First-principles data

When δ′-dititanium nitride (+3% biaxial strain in the (001) plane, other dimensions held) is calculated with DFT (LDA), the D(E) averaged from about 0.2 eV below to about 0.2 eV above EF is 0.450 states/eV per atom, the total energy per atom referenced to zero strain is 35.70 meV atom⁻¹ and the average of the two in-plane principal stresses (tension taken as positive) is 14.46 GPa.
As measured, FeSO4 (Pnma) has a volume of 11.81 Å³/atom (293 K, diffraction). When alpha-ferrous sulfate (spins alternating (010) planes) is calculated with DFT-PBE, the cell volume per atom is 12.1 Å3/atom.